First-principles data

Compound  Space group  System  Theory  Remark  Calculated bandgap energy [eV]  lab value
YAl3B4O12  R32, no. 155  at 16 GPa  GW (G0W0 from r2SCAN)  -  8.57  YAl3B4O12 (R32) at ambient pressure: optical gap 7.5 eV (ultraviolet transmission cutoff)
8H-ZnS  P6_3mc, no. 186  initially P63mc  GW (G0W0 from HSE06)  -  3.76  band gap 3.83 eV (8H)
tungsten ruthenium iridium oxide (WRuIr2O8)  Cmm2, no. 35  [100] axis strained by +3%, remaining dimensions unchanged  DFT (LDA)  -  0.00  -
La2SeH4  R-3m, no. 166  -  MGGAC  -  2.79  -
MgCu2O3  Pmmn  -  SCAN  -  0.00  band gap 1.0 eV
silver gold chloride (AgAuCl4)  C2/m, no. 12  uniaxially strained by +3% along [001]  GLLB-SC  -  1.68  -
Ti6C5O  C2/m, no. 12  -  AM05  -  0.00  -
CuPS3  P4_2/mnm, no. 136  at 4 GPa  N12-SX  -  2.24  CuPS3 (P42/mnm) at ambient pressure: band gap 2.2 eV (298 K, UV-vis diffuse reflectance)
potassium lead cadmium telluride (K2PbCd2Te4)  C2/m, no. 12  uniaxially strained by +2% along [100]  B1WC  -  1.79  -
Hf2Zr2CN3  P3m1, no. 156  at 4.5 GPa  DFT-r2SCAN  -  0.00  -
UCo2Ni2In  P-4m2  -  v2-sregTM  -  0.00  -
indium gold aluminum antimonide (In3AuAl2Sb6)  Pmm2, no. 25  -  DFT-HSE06  -  0.00  -
orthorhombic BaSiO3  -  -  DFT-PBEsol  -  4.71  -
C4H20Cl6Ir2O6  P-1  at 2 GPa  DD-RSH-CAM  -  6.05  -
C12H4N2S2  P-1  -  HISS  -  1.20  -
titanium vanadium oxide (TiVO4)  Pmc2_1, no. 26  ε_biax = +0.75% in the (001) plane  MS2  doubtful: so small a gap may close between the k-points  0.09  -
tin carbide (Sn2C)  Fm-3m, no. 225  -  DFT-r2SCAN  -  0.00  -
aluminum indium sulfide (AlInS3)  R3m, no. 160  using the AlInSe3 cell parameters  r2SCAN+D3(BJ)  doubtful: two programs disagree under rev-vdW-DF2  1.81  -
Fe3Co2Pt  P-3m1  -  WC  -  0.00  -
tantalum silicide (Ta2Si)  I4/mcm, no. 140  uniaxially strained by +1.6% along [100]  DFT-HSE06  -  0.00  unstrained Ta2Si (I4/mcm): band gap 0 eV (metallic, no gap)
neptunium nitride (NpN2)  Fm-3m, no. 225  -  DFT-HSE06  -  0.00  -
IrCo4Ag intermetallic  P3m1, no. 156  -  HISS  -  0.00  -
Ge4SiC3  Pmm2, no. 25  at 2 GPa  evGW0@r2SCAN  -  0.35  -
lead tin telluride (PbSn2Te3)  Immm, no. 71  -  DFT-HSE06  -  0.46  -
W  -  uniaxially strained by -2.25% along [111]  DFT-PBEsol  -  0.00  unstrained W (Im-3m): band gap 0 eV (a metal, no gap)
HfNb3Si2C6  P3m1, no. 156  -  DFT-PBEsol  -  0.00  -
strontium calcium ruthenium hydride (SrCaRuH6)  F-43m, no. 216  -  DFT (LDA)  -  2.19  -
MAX-phase Nb2GaC  -  uniaxially strained by +2.4% along [11-20]  DFT-HSE06  -  0.00  -
ordered Mg0.25Cd0.75S0.75Te0.25  P3m1, no. 156  using the MgZn3S3Te cell parameters  vdW-DF3-opt1  -  0.00  -
Ag2HgPbS2Te2  Aem2, no. 39  -  DFT (LDA)  -  0.00  -
SnCd4Se4Te  R3m  -  DFT-HSE06  -  0.00  -
KNaCdSnS4  I-4, no. 82  +1.5% shear, axes [100] and [001]  DFT-PBEsol  -  1.92  -